We ran PBE+D3(BJ) on Mo2VReS8 (space group P-6m2) (-2% biaxial strain in the (0001) plane) and found that its calculated energy band gap is 0.00 eV.
As measured, unstrained MnB2 (P6/mmm) has a volume of 7.92 Å³/atom (diffraction). We ran AM05 on manganese boride (MnB2) (space group P6/mmm) ((0001) plane strained biaxially by +3%) and found that its V/N is 7.7 Å3/atom.
As measured, SrTiO3 (cubic perovskite, Pm-3m) has a highest zone-centre phonon of 546 cm⁻¹ (earlier experimental reports). We ran DFT-PBE on strontium titanium oxide (SrTiO3) (space group P4mm) (remark: without LO-TO splitting) and found that its highest Γ-point phonon frequency is 543 1/cm.
We ran PBE+D3(BJ) on zirconium telluride (ZrTe2) (space group P-3m1) ((0001) plane strained biaxially by +3%) (remark: without LO-TO splitting) and found that its highest Γ-point phonon frequency is 213 1/cm.
We ran LAK on WGeSi (space group Cmcm) ((010) plane strained biaxially by +1%) (remark: doubtful) and found that its DOS within ~0.2 eV of EF is 0.089 states/eV per atom.
When zinc cobalt germanide (ZnCo2Ge) (space group Fm-3m) is calculated with MACE-MPA-0 (machine-learned potential), the V/N is 11.9 Å3/atom.
Experimentally, unstrained Bi2Te3 (R-3m) has a hole mass of 0.21 m_e (300 K). We ran MS2 on bismuth telluride (Bi2Te3) (space group R-3m) ((0001) biaxial strain, ε∥ = +1.5%, ε⊥ = 0) (remark: doubtful: the gap is so narrow that the bands may be inverted) and found that its orientationally averaged effective hole mass (harmonic average) is 0.070 m₀.
We ran DFT-r2SCAN on lithium iron oxide (Li4Fe3O6) (space group P1) and found that its magnetization M is 0.00 μB/atom.
We ran DFT (LDA) on NiAuAg6In4 intermetallic (space group Cm) ((010) plane strained biaxially by -2%) and found that its calculated energy band gap is 0.00 eV.
We ran MACE-MPA-0 (machine-learned potential) on vanadium tungsten oxide (VWO5) (space group I4mm) and found that its lowest zone-center optical phonon frequency (negative if imaginary) is -276.6 1/cm.
We ran DFT (LDA) on Hf2SSe3 (space group P3m1) (+2.4% uniaxial deformation along [11-20], cell otherwise fixed) (remark: doubtful: the gap is so narrow that the bands may be inverted) and found that its orientationally averaged effective hole mass (harmonic average) is 0.235 m₀.
We ran DFT-PBE on ZnMnOTe (space group P3m1) and found that its V/N is 20.7 Å3/atom.